DFT results

tetragonal CuI₅Br₄ (space group I4̄, #82) by r2SCAN+rVV10 => V/N 37.6 A^3/atom
rhombohedral CsIBr₂ (space group R3̄m, #166) by r²SCAN => V/N 40.8 A^3/atom
trigonal Zr₂CS₂ (space group P3̄m1, #164) by r²SCAN => V/N 19.2 A^3/atom
monoclinic CsHgScSe₃ (cesium mercury scandium selenide) (space group P2₁/m, #11) by r2SCAN+rVV10 => V/N 29.8 A^3/atom
monoclinic ThPaPt₂ intermetallic (space group P2₁/m, #11) by r²SCAN => V/N 24.3 A^3/atom
hexagonal CeNiBe intermetallic (space group P6̄2m, #189) by PBE => V/N 16.1 A^3/atom
NaBePO4 (space group Pc) by r2SCAN+rVV10 => V/N 12.4 A^3/atom; vs measured: NaBePO4 (P21/c): volume = 10.65 Å³/atom (diffraction)
hexagonal Li₂Sb (lithium antimonide) (space group P6̄2c, #190) by r²SCAN => V/N 19.9 A^3/atom; vs measured: volume = 19.83 Å³/atom (diffraction)
tetragonal Sc₄Ni₃ intermetallic (space group I4/mmm, #139) by r²SCAN => V/N 17.1 A^3/atom
orthorhombic V₂ReSi₆ (vanadium rhenium silicide) (space group C222, #21) by r²SCAN => V/N 12.6 A^3/atom
rhombohedral La₂Ge₂NH (space group R3m, #160) by r²SCAN => V/N 20.3 A^3/atom
tetragonal AgGaSiTe₄ (space group I4̄, #82) by r2SCAN+rVV10 => V/N 30.3 A^3/atom
K2PbSnSb2 (space group P3m1) by r2SCAN+rVV10 => V/N 36.6 A^3/atom
rhombohedral K₄BaP₂ (potassium barium phosphide) (space group R3̄m, #166) by r²SCAN => V/N 33.1 A^3/atom
SrTe2I (space group Cmcm) by r2SCAN+rVV10 => V/N 34.1 A^3/atom
trigonal K₃Zn₂GeAs₃ (space group P3m1, #156) by r²SCAN => V/N 26.8 A^3/atom
trigonal Pb₂Bi₂Te₅ (lead bismuth telluride) (space group P3̄m1, #164) by r2SCAN+rVV10 => V/N 35.2 A^3/atom
BaOsO3 (space group Pm-3m) by r²SCAN => V/N 13.1 A^3/atom
Ga2Br3Cl (space group Cm) by r2SCAN+rVV10 => V/N 30.1 A^3/atom
tetragonal LiCo₂FeO₄ (lithium cobalt iron oxide) (space group I4̄2m, #121) by r2SCAN+U => V/N 11.4 A^3/atom
LaBiMoO6 (space group Pcca) by r²SCAN => V/N 14.6 A^3/atom
tetragonal ordered Mg₀.₅Hg₀.₅Se (space group I4̄2d, #122) by r2SCAN+rVV10 => V/N 27.4 A^3/atom
Ca2SiO4 (space group Pna21), no spin by r²SCAN => V/N 12.9 A^3/atom; vs measured: Ca2SiO4 (P21/c): volume = 12.37 Å³/atom (diffraction)
Te2I (space group P4/mmm) by r2SCAN+rVV10 => V/N 33.5 A^3/atom; vs measured: Te2I (Pnma): volume = 35.98 Å³/atom (diffraction)
SrCaHg2 (space group P4/mmm), no spin by r²SCAN => V/N 28.8 A^3/atom
orthorhombic Y₃Co intermetallic (space group Pnma, #62) by r²SCAN => V/N 26.4 A^3/atom
LiAgAs2Te4 (space group C2/m) by r2SCAN+rVV10 => V/N 26.0 A^3/atom
hexagonal Mg₃ZnAl₃Si₂ (magnesium zinc aluminum silicide) (space group P6̄2m, #189) by r²SCAN => V/N 17.4 A^3/atom
AgScS2 (space group C2) by r²SCAN => V/N 19.8 A^3/atom
HgIn2Se4 (space group P-4m2) by HSE06+D3 => V/N 28.9 A^3/atom; vs measured: HgIn2Se4 (I-4): volume = 28.00 Å³/atom (diffraction)
trigonal Te (space group P3₁21, #152) by r2SCAN+D4 => V/N 32.1 A^3/atom; vs measured: volume = 33.99 Å³/atom (diffraction)
cubic RhSbTe (space group P2₁3, #198) by optB86b-vdW => V/N 22.3 A^3/atom